Q: What does GGA-PBE give for the (101) surface of Bi2O2Te (bismuth oxytelluride) (I4/mmm) (11.3-Å-thick slab)?
A: The calculated band-gap energy is 0.62 eV.

Q: What does GGA-PBEsol give for the (11-20) surface of CdInAlO4 (R3m) (6.6-Å-thick slab)?
A: The conduction band minimum below the vacuum level is 4.82 eV.

Task: estimate the PBEsol+D3(BJ) result for Ge3Si7C2 (Cm) (remark: doubtful: it includes the strain energy of another functional's geometry).
Answer: heat of formation 0.21 eV atom⁻¹

Task: estimate the MACE-MPA-0+D3(BJ) (machine-learned potential) result for Al4AsP3O16 (I-4).
Answer: shear modulus (VRH average) 20.41 GPa, Young's modulus (Voigt–Reuss–Hill average) 45.26 GPa, elastic tensor component C11 38.13 GPa, elastic tensor component C12 -1.35 GPa, elastic tensor component C13 13.69 GPa and elastic tensor component C33 57.31 GPa

Task: estimate the GLLB-SC result for α-trisilicon tetranitride (P31c).
Answer: calculated largest Eg near the Fermi energy 7.301 eV and calculated HOMO-LUMO gap 7.301 eV
In experiments on it, the optical gap is 5.6 eV (powder, diffuse reflectance edge).

Task: estimate the GGA-PBEsol result for the (001) surface of SiGe (C2/c) (hydrogen-terminated film, 7.2 Å thick).
Answer: surface formation energy with respect to the bulk and H2 molecules 0.262 J/m²

Task: estimate the r²SCAN result for the (100) surface of Sc3InN4 (I4/mmm) (11.3 Å film).
Answer: calculated minimum direct energy gap 1.602 eV

Q: What does GGA-PBEsol give for a Ge atom occupying an Al lattice site (Ge_Al) in Bi2FeAlO6 (R3) (1 of 4 replaced)?
A: The unit-cell parameter a is 5.500 angstrom, the cell parameter along the c axis is 13.54 angstrom, the average distance from the dopant site to its 6 nearest neighbors is 1.918 angstrom and the lattice volume change on a per-atom basis is 0.883 %.

Task: estimate the revPBE result for the (110) surface of NaLiCl2 (P4/mmm) (8.1-Å-thick slab) (remark: doubtful: it includes the strain energy of another functional's geometry).
Answer: E_surf 0.01 J/m²

Task: estimate the r²SCAN result for TaNb3AsP3 (Cm) (remark: doubtful).
Answer: DOS within ~0.2 eV of EF 0.125 states/eV per atom

Q: What does GGA-PBE give for SnGe6C (P3m1)?
A: The DOS within ~0.4 eV of EF is 0.078 states/eV per atom.

Task: estimate the HSE06@PBE result for the (110) surface of zinc-blende BP (F-43m) (20.9 Å film).
Answer: calculated band-gap energy 1.17 eV
Experiment gives bulk BP (adamantine, F-43m) a band gap of 2.0 eV (300 K).